DFT results

Compound, Symmetry, System, Theory, Remark, Top optical phonon [cm-1], observed
TaWC₂, "P4/mmm, No. 123", -0.75% (001) biaxial strain, DFT-PBEsol, without LO-TO splitting, 628, -
Al3P3N8, P-6, -, SevenNet-l3i5 (machine-learned potential), without LO-TO splitting, 1112, -
wurtzite InN, P63mc, -, PET-OMat-S+D3(BJ) (machine-learned potential), without LO-TO splitting, 556, "InN (F-43m): highest zone-centre phonon 457 cm⁻¹ (film, Raman scattering)"
ordered AlTe₀.₂₅Se₀.₅S₀.₂₅, "P3m1, No. 156", +0.75% (0001) biaxial strain, PBE+D3(BJ), without LO-TO splitting, 458, -
Pb2NbZrO6, P4/mmm, -, SevenNet-0 (machine-learned potential), without LO-TO splitting, 592, -
hexagonal GST-124, -, -, rVV10, without LO-TO splitting, 157, "GeSb2Te4 (alloy, R-3m): highest zone-centre phonon 172.5 cm⁻¹ (film, Raman scattering at 633 nm)"
inverse perovskite Ca₃SnO, -, -0.75% (001) biaxial strain, DFT-PBE, without LO-TO splitting, 293, -
FeCoPtNi, "Pmmm, No. 47", -, PET-OMat-S (machine-learned potential), without LO-TO splitting, 240, -
rutile hafnium(IV) oxide, -, +3.6% (001) biaxial strain, DFT-PBE, without LO-TO splitting, 714, "unstrained HfO2 (monoclinic, P21/c): highest zone-centre phonon 774 cm⁻¹ (highest Raman-active mode, Raman spectroscopy)"
tin(IV) oxide, -, two-dimensional crystal, DFT-PBE, without LO-TO splitting, 523, -
yttrium monoaluminate, "R32, No. 155", under uniaxial strain of -1.2% in the [11̄00] direction, MACE-MPA-0 (machine-learned potential), without LO-TO splitting, 680, -
Sn₂Zn₃O₅, "Imm2, No. 44", -, SevenNet-l3i5 (machine-learned potential), without LO-TO splitting, 537, -
In₂AlP₂As, "Imm2, No. 44", -, DFT-PBEsol, without LO-TO splitting, 417, -
SiCO4, P2, -, DFT-PBEsol, without LO-TO splitting, 1255, -
Lu₂ScAlO₆, "P4/mmm, No. 123", -, MACE-MPA-0 (machine-learned potential), without LO-TO splitting, 856, -
ZnHgF₃, "R3̄c, No. 167", -, SevenNet-l3i5 (machine-learned potential), without LO-TO splitting, 455, -